crystal; symmetry; case; functional; remark; result; observed
CaIr2SiGe; I4mm, no. 107; +1% equibiaxial strain in (100); PET-OMat-S (machine-learned potential); without LO-TO splitting; highest zone-center phonon 378 cm-1; -
FrK2TaO4; I-42m; -; GGA-PBEsol; -; static dielectric constant 11; -
NbTi3Sb2P2; P3m1, no. 156; +3% strain applied along the [0001] axis; WC; -; computed band gap 0.0 eV; -
AuPbAs; P3m1, no. 156; cell parameters taken from AuSbAs; GGA-PBEsol; without LO-TO splitting; highest zone-center phonon 175 cm-1; -
Ru7Ir; Fmm2; -; GGA-PBEsol; -; "lowest optical phonon at the zone centre (negative if imaginary) 135.5 cm⁻¹; electron-phonon coupling constant λ 0.416; electrons' mean free path at 300 K 8.390 nm"; -
DyCoSi3; I4mm; -; HSE12s; -; "density of states within about 0.2 eV of the Fermi level 1.020 states/eV per atom; spin polarisation near the Fermi level -79.15 %; largest spin moment on one atom 4.773 μB"; -
Cu6SnSb; Fm-3m, no. 225; -; PBEsol+SOC; -; density of states within about 0.2 eV of the Fermi level 0.278 states/eV per atom; -
Rb3AgI4; Cmmm, no. 65; -; PET-OMat-S (machine-learned potential); -; lowest optical phonon at the zone centre (negative if imaginary) -26.37 cm⁻¹; -
Ta2HfW5; P-4m2, no. 115; -; r²SCAN; -; formation energy 0.0 eV/atom; -
Zr2IClBr4; Pm, no. 6; -; rVV10; without LO-TO splitting; highest zone-center phonon 286 cm-1; -
ScNbO4; C2/m; +0.8% biaxial strain in the (001) plane; SCAN+rVV10; -; computed smallest direct gap 4.239 eV; unstrained ScNbO4 (monoclinic wolframite-type, P2/c): band gap = 4.8 eV (powder, UV-vis diffuse reflectance)
TiSiO4; F-43m; +3% biaxial strain in the (001) plane; rigid-ion Morse (force field); -; volume 20 Å³/atom; -
SrSc2S2Se2; Cccm; -; PET-OMAD-S (machine-learned potential); -; formation energy -1.7 eV/atom; -
Ta8AlGaGe2; P422; -; GGA-PBEsol; -; lowest optical phonon at the zone centre (negative if imaginary) 92.27 cm⁻¹; -
La2ZnO4; I4/mmm, no. 139; -; HSE; -; computed band gap 2.1 eV; -
InAu2AsS4; P1, no. 1; under 6 GPa; GGA-PBEsol; doubtful; lattice constant b 5.920 Å; -
Ba4Hf3PbO12; P4/mmm, no. 123; -; GGA-PBEsol; without LO-TO splitting; highest zone-center phonon 739 cm-1; -
NbV2C2; R-3m; -; r²SCAN-L; -; volume 11 Å³/atom; -
MgHg2ZnS4; I-42m, no. 121; -; GGA-PBEsol; without LO-TO splitting; highest zone-center phonon 333 cm-1; -
ZrMo; P4/nmm, no. 129; -; GGA-PBEsol; doubtful; mean Fermi velocity 3.855 10⁵ m/s; -
Mg2AgAlS4; I-42m, no. 121; -; r²SCAN; -; hole mass (harmonic mean over directions) 1.763 m_e; -
Sc2SbBi; P6_3/mmc, no. 194; +1.5% equibiaxial strain in (0001); GGA-PBEsol; without LO-TO splitting; highest zone-center phonon 244 cm-1; -
CsLuO2; P6_3/mmc, no. 194; -; HSE; -; formation energy -2.7 eV/atom; -
HfCuZn2; F-43m, no. 216; -; HSE12; -; "elastic constant C44 68.70 GPa; Poisson's ratio (Hill average) 0.324; longitudinal speed of sound in a polycrystal 4.216 km/s; transverse speed of sound in a polycrystal 2.150 km/s; elastic Debye temperature 288.6 K"; -
W4Mo; Fmmm; +2.4% uniaxial strain along [010]; PET-OMAD-S (machine-learned potential); without LO-TO splitting; highest zone-center phonon 230 cm-1; -
BeHg3TeS3; R3m, no. 160; -; PET-MAD-S 1.6 (machine-learned potential); -; formation energy -0.4 eV/atom; -
PbZn3SeTe3; Pmm2, no. 25; cell parameters taken from PbCd3SeTe3; DD-r²SCANH; -; computed band gap 1.7 eV; -
Rb5LiO6; Imm2; -; r²SCAN; -; formation energy -1.2 eV/atom; -
La4N2S3; C2/c, no. 15; -; r²SCAN+SOC; -; formation energy -2.2 eV/atom; -
Zr3SiSe; Cmcm, no. 63; +0.8% equibiaxial strain in (001); rSCAN; -; density of states within about 0.2 eV of the Fermi level 0.507 states/eV per atom; -
ScPtAu; I4mm; -; GGA-PBEsol; -; formation energy -0.9 eV/atom; -
Pb3Sn3Se2Te4; C2/m; -1.5% biaxial strain in the (010) plane; r²SCAN; -; "lattice constant a 19.32 Å; lattice constant b 4.512 Å; lattice constant c 8.875 Å; density 7.282 g/cm³; mean distance to the nearest neighbour 3.071 Å; shortest distance from Se to its first shell of neighbours 2.989 Å"; -